First-principles data

With the study of a defect (r²SCAN+rVV10, against HSE06's band edges), we obtain for the point defect Hᵢ in YTlTeSe [P2₁/m] a defect formation energy at mid-gap under the most favorable growth conditions of 1.40 eV.

With r²SCAN, we obtain for Bi₁₂SiO₂₀ [I23] a shear modulus of 31 GPa and an elastic modulus of 80 GPa. Measurements on Bi12SiO20 (I23) find a shear modulus of 33 GPa and a Young's modulus of 84 GPa.

With HSE06, we obtain for ruthenarsenite (RuAs) a mean atomic volume of 14.9 Å^3/atom.

Calculations on Sc₄La₄PSe₁₀Br(101̄) surface [P1] with r²SCAN yield a surface energy γ of 0.58 J/m^2.

Calculations on Co₄ZrMg(210) surface [F4̄3m] with r²SCAN yield a surface energy γ of 2.22 J/m^2.

Calculations on AlGaMo₄B₄ [P2/c] with r²SCAN yield a net magnetization of 0.00 μ_B/atom.

With r²SCAN, we obtain for TaW3C3 [Pm-3m] a mean atomic volume of 11.6 Å^3/atom.

With HSE06, we obtain for Al₆Ga₆SrO₁₉ [P6₃mc] a theoretical minimum vertical gap between the valence and conduction bands of 4.92 eV and a theoretical band gap including spin-orbit coupling of 4.92 eV.

With r²SCAN, we obtain for Zn5SeS4 [I-4m2] a mean atomic volume of 20.2 Å^3/atom.

Calculations on Ni₂La₂S(0001) surface [R3̄m] with r²SCAN yield a work function Φ of 4.32 eV.

Calculations on In₃Zn₁₀Au₁₄Li [P6₃/mmc] with r²SCAN yield a density ρ of 13.10 g/cm3, a cohesive energy of 2.81 eV per atom and a density of states at the Fermi energy of 0.242 per eV per atom.

With r²SCAN, we obtain for Mg2VB5 [R-3m] a net magnetization of 0.00 μ_B/atom.

Calculations on AgBS₂ [I4̄2d] with r²SCAN yield a mean atomic volume of 16.1 Å^3/atom.

Calculations on AlNiRh₂ [Fm3̄m] with r²SCAN yield a theoretical band gap Eg of 0.00 eV.

Calculations on KTlLa4O4Te3 [Cmmm] with r²SCAN yield a theoretical minimum vertical gap between the valence and conduction bands of 0.93 eV.

With r²SCAN, we obtain for V₂TiO₇(111) surface [C2] (remark: perhaps lowered by a distortion) a surface energy γ of 0.64 J/m^2.

Calculations on ZrHf₃CsN₅ [R3m] with r²SCAN+rVV10 yield a net magnetization of 0.00 μ_B/atom.

Calculations on Al₃Ga₃Cu₂TeS₉ [P1] with r²SCAN yield a decomposition energy (negative if stable) of 30 meV per atom and a cohesive energy of 3.99 eV per atom.

Calculations on Pd₄Mg₃Sb [Im3̄m] with OFR2 yield a net magnetization of 0.00 μ_B/atom.

With r²SCAN+rVV10, we obtain for Nb₂CaSe₄ [Pbcm] a mean atomic volume of 22.5 Å^3/atom.

Calculations on monoclinic Cu2SiS3 [Cc] with HSE06 yield a theoretical band gap Eg of 2.48 eV. In experiments on it, the band gap is 2.56 eV (powder).

With r²SCAN+rVV10, we obtain for WNbTe₄ [Cm] a ΔHf of -0.31 eV per atom.

Calculations on VTiO₄ [C2/m] with r²SCAN+U yield a density ρ of 3.87 g/cm3 and a decomposition energy (negative if stable) of 47 meV per atom.

Calculations on Hg2CdZnTe4 [I-42m] with r²SCAN+rVV10 yield a bulk elastic modulus of 45 GPa.